Simulation summary

Co3Ni4 [I4/mmm] | DFT-r2SCAN | formation energy 0.00 eV/atom
magnesium scandium sulfide thiospinel | DFT-r2SCAN | formation energy -2.07 eV/atom
pyrochlore scandium pyrosilicate | r2SCAN+rVV10 | formation energy -3.45 eV/atom
Ga2SiSe [I-42d] | r2SCAN+rVV10 | formation energy -0.29 eV/atom
β-MoB [Cmcm] | r2SCAN+rVV10 | formation energy -0.53 eV/atom; vs measured: MoB (I41/amd): formation enthalpy = -103.9 kJ/mol (powder, 298 K)
SbTeSe4 [P2] | r2SCAN+rVV10 | formation energy -0.09 eV/atom
ZnBeGe2N4 [Pc] | DFT-r2SCAN | formation energy -0.53 eV/atom
Zr3Nb2Ga3 [P63/mcm] | DFT-r2SCAN | formation energy -0.57 eV/atom
Ca2MgAg3 [P63/mmc] | DFT-r2SCAN | formation energy -0.25 eV/atom
BiPt2O4 [I41/a] | DFT-r2SCAN | formation energy -0.86 eV/atom
LiCoAs [P4/nmm] | r2SCAN+rVV10 | formation energy -0.46 eV/atom
Ba6Tb2Al4O15 [P2/c] | DFT-r2SCAN | formation energy -3.32 eV/atom
Ca15HgAl24O52 [R3m] | DFT-r2SCAN | formation energy -3.22 eV/atom
SmNi4Sn2 [I4/mcm] | DFT-r2SCAN | formation energy -0.40 eV/atom
huntite-type erbium ferroborate [R32] | r2SCAN+U | formation energy -2.50 eV/atom
Na2AuBi [Cmcm] | DFT-r2SCAN | formation energy -0.45 eV/atom
Na2TlGdCl6 [R-3] | DFT-r2SCAN | formation energy -2.10 eV/atom
La2MgSnO6 [P21/c] | DFT-HSE06 | formation energy -2.89 eV/atom
Cu2AgSn [P63/mmc] | DFT-r2SCAN | formation energy 0.07 eV/atom
Lu5Ga3 [P63/mcm] | DFT-r2SCAN | formation energy -0.55 eV/atom
Mn4Fe3Al [Cm] | DFT-r2SCAN | formation energy -0.02 eV/atom
Cu3Au-type Pt3Sn | DFT-r2SCAN | formation energy -0.39 eV/atom; vs measured: formation enthalpy = -200 kJ/mol (give or take 0.022, at 298 K, by direct calorimetry)
CuCd2GaTe4 [Pmn21] | r2SCAN+rVV10 | formation energy -0.40 eV/atom
wurtzite-stannite Cu2MgSiSe4 | r2SCANh | formation energy -0.70 eV/atom